Computed values

We ran DFT-PBEsol on GaAl3O6 in R-3 (R-3 order with 12% unlike pairs) and found that its volume is 8.9 Å³ per atom.
We ran PET-OMAD-S (machine-learned potential) on TiSi₃O₈ in #65 and found that its volume is 8.5 Å³ per atom.
When wurtzite AlN in P63mc (+2.4% biaxial strain in the (11-20) plane) is calculated with PET-OMat-S (machine-learned potential), the volume is 11.0 Å³ per atom. When unstrained AlN (P63mc) is measured, the volume is 10.43 Å³/atom (diffraction).
When rutile PtO2 in P42/mnm is calculated with DFT (r2SCAN), the volume is 11.0 Å³ per atom.